Computed values

crystal & symmetry & system & method & result & measured \\
\hline
Fe$_2$NaFrCl$_8$ & C2/m, monoclinic & - & r2SCAN+U+rVV10 shifted to the HSE06 gap & refractive index n at 22° from [010] (λ = 589 nm) 1.76; real part of the refractive index at 589 nm with the electric field 22° off the a axis 1.76; refractive index at 589 nm normal to the ab plane 1.79 & - \\
SrEuW4O12 & Pmm2 & - & r2SCAN+U & nearest-neighbour bond length d(W–O) 1.90 Å; nearest-neighbour bond length d(Eu–O) 2.74 Å; nearest-neighbour bond length d(Sr–O) 2.74 Å & - \\
Rh$_3$BaB$_2$ & P6/mmm, hexagonal & - & r2SCAN & ρ × λ (worst axis) 25.5 ×10⁻¹⁶ Ω m² & - \\
CaNiPuS3 & Cmcm & - & r2SCAN & average net Bader charge per Ca atom 1.53 e; average net Bader charge per Ni atom 0.30 e; average net Bader charge per Pu atom 1.77 e; average net Bader charge per S atom -1.20 e & - \\
TlNpTaO6 & Imma & - & r2SCAN & formation enthalpy -2.68 eV/atom & - \\
ZnNi$_3$Sc$_2$ & P6$_3$/mmc, hexagonal & - & r2SCAN & G 57.4 GPa; Young's modulus (Y) 151 GPa; transverse contraction ratio 0.32; density 6.53 g/cm3; bulk modulus −V(∂P/∂V) 137 GPa; universal anisotropy factor A$_U$ 0.74 & - \\
InN$_3$H$_9$Cl$_3$ & P$\bar{1}$, triclinic & - & r2SCAN+rVV10 shifted to the HSE06 gap & real part of the refractive index at 589 nm with the electric field 31° off the a axis 1.69; refractive index n at 16° from [010] (λ = 589 nm) 1.70; refractive index at 589 nm at 39° to the c axis 1.70 & - \\
Pt$_3$TiSc$_2$ & Immm, orthorhombic & - & r2SCAN & Fermi-level density of states g(E$_F$) in the presence of SOC 0.38 per eV per atom; cohesive energy E$_c$ including the spin-orbit interaction 5.90 eV/atom & - \\
monoclinic Rb2CaNpO4 & #10 & - & r2SCAN+U & onset of opposite-spin states below the top of the valence band 1.61 eV; CBM offset between the two spin channels 0.32 eV & - \\
PuNiBa$_2$O$_6$ & Fm$\bar{3}$m, cubic & - & r2SCAN+U & onset of opposite-spin states below the top of the valence band 1.01 eV; CBM offset between the two spin channels 1.04 eV & - \\
EuFeTeO6 & P-31c & - & r2SCAN+U & effective mass of holes in the a–b plane 3.0 mₑ; hole effective mass along c 4.7 mₑ & - \\
RuMgLaBaO$_6$ & I$\bar{4}$, tetragonal & - & r2SCAN & density 6.53 g/cm3 & - \\
Ca4IrPd & C2/c & - & r2SCAN & reflectance at a wavelength of 450 nm 40 %; reflectance at a wavelength of 550 nm 49 %; reflectance at a wavelength of 633 nm 52 %; reflectance at a wavelength of 650 nm 52 % & - \\
Sr5Ir6O18 & Im-3 & 193Ir Mössbauer spectrum & r2SCAN & Ir isomer shift δ (vs. Ir metal) -0.69 mm/s & - \\
PdCaSb & Pnma, orthorhombic & - & r2SCAN & mean interband ε″ (800–2500 nm) 14 & - \\
CdSrPF & P4/nmm, tetragonal & - & r2SCAN & energy separation ΔE to the next valence band 0.00 eV & - \\
RuK$_3$O$_3$ & Cmcm, orthorhombic & - & r2SCAN & nearest-neighbour bond length d(Ru–O) 1.81 Å; nearest-neighbour bond length d(K–O) 2.64 Å & - \\
C$_6$H$_8$N$_6$O$_4$ & P$\bar{1}$, triclinic & - & r2SCAN+rVV10 & V/N 8.8 Å³/atom & volume = 9.16 Å³/atom (150 K, diffraction) \\
BiCd$_4$O$_{10}$B$_3$ & Cm, monoclinic & - & r2SCAN & formation enthalpy -1.87 eV/atom & - \\
Lu4O4Se3 & Amm2 & - & HSE06 & calculated bandgap 1.80 eV & - \\
CoCrGeO6 & P42nm & - & r2SCAN+U & 3d orbital population per Co atom (occupied states) 7.1; band center ε_3d − E$_F$ of occupied Co states -2.92 eV; 3d orbital population per Cr atom (occupied states) 3.9; band center ε_3d − E$_F$ of occupied Cr states -3.63 eV; 4s orbital population per Ge atom (occupied states) 0.6; band center ε_4s − E$_F$ of occupied Ge states -8.30 eV & - \\
NbCoNi & Cmcm & - & r2SCAN & largest magnetic moment from the spin density integrated over an atomic sphere 1.55 Bohr magnetons & - \\
Ga$_2$AuPdBa & P4/nmm, tetragonal & - & r2SCAN & elastic modulus c$_{11}$ 103 GPa; elastic modulus c$_{12}$ 47.7 GPa; elastic modulus c$_{13}$ 67.0 GPa; elastic modulus c$_{33}$ 89.4 GPa; elastic modulus c$_{44}$ 24.8 GPa; elastic modulus c$_{66}$ 0.0 GPa & - \\
PtCuAg & P3m1 & - & r2SCAN & unscreened plasma frequency 7.14 eV; v$_F$,rms 9.07 ×10⁵ m/s; resistivity–mean free path product (ρλ) 8.93 ×10⁻¹⁶ Ω m²; ħω_p,min 5.92 eV; Drude plasma energy (maximum over directions) 7.67 eV; ρλ product along the best axis 7.61 ×10⁻¹⁶ Ω m² & - \\